First-principles data

NaLi2O9 (Imm2) / HSE06 / density of states within about 0.4 eV of the Fermi level 0.202 states/eV per atom / energy of mixing from LiO3 and NaO3 in the Imm2 structure 1.760 meV/atom
SrCa<sub>3</sub>Te<sub>2</sub>S<sub>2</sub> (Cmmm), (001) biaxial strain, ε = -1.5% / HSE06 / calculated smallest direct gap 2.591 eV
MgCd2ZnSe4 (Pm) / optB88-vdW / formation energy -0.79 eV per atom
Cd<sub>2</sub>Be<sub>2</sub>SSe<sub>3</sub> (Amm2) / HSE06 / density 4.915 g/cm³ / mean distance to the nearest neighbour 2.318 Å / lattice constant a 3.840 Å / lattice constant b 7.763 Å / lattice constant c 11.60 Å / mean distance from the Be site to its 4 nearest neighbours 2.256 Å
WMoGeSi<sub>3</sub> (P4/mmm) / HSE06 / calculated band gap 0.00 eV
fluorite-type nickel disilicide, uniaxially strained by +2% along [110] / r²SCAN+rVV10 / density of states within about 0.2 eV of the Fermi level 0.272 states/eV per atom / mean Fermi velocity 6.547 10⁵ m/s / Drude plasma energy (mean over directions) 5.333 eV / resistivity times mean free path, ρλ (mean over directions) 13.88 10⁻¹⁶ Ω m² / energy relative to the unstrained cell 1.966 meV/atom / uniaxial stress, positive in tension 2.945 GPa; vs experiment: unstrained NiSi2 (Fm-3m): plasma energy = 4.6 eV (Drude fit to optical constants)
BaSrB<sub>2</sub>S<sub>5</sub> (P1) / PBEsol / mean electronic relative permittivity 4.333 / long-wavelength refractive index (mean over directions) 2.082
SrSn3O4 (P-62c), on the lattice of BaSn3O4 / DD-r²SCANH+SOC / calculated band gap 3.27 eV